{"compound": "AgSO3", "space_group": "C2/m, #12", "method": "SevenNet-l3i5+D3(BJ) (machine-learned potential)", "average volume per atom [Å³ per atom]": 15.4}
{"compound": "SrTiO3", "space_group": "R-3c, #167", "system": "Ba_Sr, on 1 of 8 sublattice sites", "method": "PBEsol", "a-axis length [Å]": 5.518, "unit-cell parameter c [Å]": 13.50, "average distance from the dopant site to its 12 nearest neighbors [Å]": 2.792, "volume change per atom [%]": 0.907}
{"compound": "Sr2PdIn2Sn4", "space_group": "I4/mmm", "system": "(101) surface, 22.7 Å film", "method": "HSE06", "DOS within ~0.2 eV of EF [states/eV per atom]": 0.341}
{"compound": "LaAg2AlIn", "space_group": "P4/mmm, #123", "method": "r2SCAN", "DOS within ~0.4 eV of EF [states/eV per atom]": 0.582}
{"compound": "half-Heusler YbPtSb", "system": "Pt_Yb (q = 0), calculated in a cell of 24 atoms", "method": "HSE06", "DOS within ~0.4 eV of EF [states/eV per atom]": 1.066}
{"compound": "Zr4InSiC2", "space_group": "P-6m2, #187", "system": "C_i (q = 0), calculated in a cell of 32 atoms", "method": "optPBE-vdW", "DOS within ~0.4 eV of EF [states/eV per atom]": 0.356}
{"compound": "Ti6Al2C(111) surface", "space_group": "Fm-3m, #225", "system": "4.7 Å slab", "method": "r2SCAN", "remark": "doubtful: it includes the strain energy of another functional's geometry", "surface energy [J m⁻²]": 1.89}
{"compound": "CaPdAs2", "space_group": "P21/m", "system": "Ga substituting for As (4-fold site), 1 in 16", "method": "BEEF-vdW", "DOS within ~0.4 eV of EF [states/eV per atom]": 0.357}
{"compound": "Ag2AsS3", "space_group": "Imm2", "system": "(010) surface, 5.7 Å film", "method": "LDA", "E_vac − EF [eV]": 5.65}
{"compound": "HoRh2B2C", "space_group": "I4/mmm", "method": "HSE06", "remark": "not the ground state", "DOS within ~0.2 eV of EF [states/eV per atom]": 0.212, "spin polarisation near the Fermi level [%]": 0.24, "largest on-site spin moment [Bohr magnetons]": 4.015}
{"compound": "In5Sn3", "space_group": "P4/mmm, #123", "system": "V_In (q = 0) (site 3 of 3), 32-atom supercell, Sn-rich conditions", "method": "r2SCAN", "formation energy E_f [eV]": 0.35}
{"compound": "LaYNiCu", "space_group": "Amm2, #38", "system": "Ni_Cu (q = 0), calculated in a cell of 24 atoms", "method": "r2SCAN", "DOS within ~0.4 eV of EF [states/eV per atom]": 0.789}
{"compound": "IrPtSn4", "space_group": "P4/mmm", "system": "(101) surface, 14.8 Å film", "method": "HSE06", "computed bandgap energy [eV]": 0.00}
{"compound": "Ti2RuNi2Al5", "space_group": "P4/mmm", "method": "r2SCAN", "a-axis length [Å]": 2.903, "unit-cell parameter c [Å]": 16.47}
{"compound": "TaW3S3Se5", "space_group": "P1, #1", "system": "Bi_W (next to 1 S and 5 Se), on 1 of 6 sublattice sites", "method": "LDA", "DOS within ~0.4 eV of EF [states/eV per atom]": 0.455}
{"compound": "MnCo3(100) surface", "space_group": "I4/mmm, #139", "system": "6.9 Å slab", "method": "HSE06", "remark": "doubtful", "E_vac − EF [eV]": 4.06}
{"compound": "CaMnIrGe2(100) surface", "space_group": "I-4m2, #119", "system": "6.0 Å slab", "method": "PBEsol", "E_vac − EF [eV]": 3.92}
{"compound": "Fe2Al", "space_group": "P-3m1", "system": "(0001) surface, 7.6 Å film", "method": "PBEsol", "surface energy [J m⁻²]": 2.96}
{"compound": "wurtzite-derived Mg2PN3", "system": "Ir_Mg, on 1 of 12 sublattice sites", "experiment": "undoped Mg2PN3 (Cmc21): band gap = 5.0 eV (powder, diffuse reflectance)", "method": "HSE06", "computed widest band gap in the vicinity of the Fermi level [eV]": 2.299, "computed occupied-unoccupied gap [eV]": 2.299, "total magnetization of the cell [Bohr magnetons]": 1, "largest on-site spin moment [Bohr magnetons]": 0.539}
{"compound": "VMn2Al5", "space_group": "I4/mmm", "system": "(100) surface, 3.8 Å film", "method": "PBEsol", "remark": "doubtful", "DOS within ~0.2 eV of EF [states/eV per atom]": 0.794, "spin polarisation near the Fermi level [%]": 18.92, "largest on-site spin moment [Bohr magnetons]": 2.830}
{"compound": "Sc4InAlN6", "space_group": "P3m1, #156", "system": "P_N (site 1 of 6), on 1 of 24 sublattice sites", "method": "OFR2", "remark": "doubtful: it includes the strain energy of another functional's geometry", "substitution energy E_sub [eV]": 3.89}
{"compound": "FeCo2SiGe", "space_group": "Pmma, #51", "method": "r2SCAN", "remark": "doubtful: it includes the strain energy of another functional's geometry", "energy relative to the composition-weighted average of FeCo2Ge2 and FeCo2Si2 in their Pmma forms [meV atom⁻¹]": 12.01}
{"compound": "BaSrCaAg3O6", "space_group": "Cm, #8", "method": "PBEsol", "DOS within ~0.4 eV of EF [states/eV per atom]": 0.169, "Γ-point frequency of the computational cell's topmost phonon branch [1/cm]": 551.3}
{"compound": "Ti5TaIr2", "space_group": "P-4m2, #115", "system": "Ru_Ir, on 1 of 8 sublattice sites", "method": "r²SCAN+rVV10", "substitution energy E_sub [eV]": 1.31}
{"compound": "Fe2B", "space_group": "I4/mcm, #140", "system": "Ir_Fe, on 1 of 16 sublattice sites", "method": "PBEsol+DMFT", "largest long-lived d-shell local moment in the paramagnetic state [Bohr magnetons]": 1.013, "max. d-shell μ_inst [Bohr magnetons]": 1.991}
{"compound": "Ta2Ru", "space_group": "Fmmm", "method": "r2SCAN", "average volume per atom [Å³ per atom]": 16.5}
{"compound": "MoSSe", "space_group": "R3m, #160", "system": "atomically thin sheet, layer count 2", "method": "r²SCAN+D3(BJ)+SOC", "remark": "doubtful", "electron affinity [eV]": 3.82}
{"compound": "NaAuCo2O4", "space_group": "C2/m", "method": "r2SCAN", "remark": "doubtful", "hole eff. mass (directional harmonic avg.) [mₑ]": 4.737}
{"compound": "Ag2PbBr4", "space_group": "C2/m", "system": "(110) surface, 12.7 Å film", "method": "PBEsol", "surface energy [J m⁻²]": 0.16}
{"compound": "MoNiB2(110) surface", "space_group": "P21/m, #11", "system": "11.6 Å slab", "method": "r2SCAN", "E_vac − EF [eV]": 4.82}
{"compound": "Sr2LaRh4Sb3", "space_group": "C222", "system": "Ni substituting for Rh (site 1 of 3), 1 in 12", "method": "PBEsol", "substitution energy E_sub [eV]": 0.46}
{"compound": "Na2LiRh3S6", "space_group": "R-3", "method": "PBEsol", "average volume per atom [Å³ per atom]": 16.9}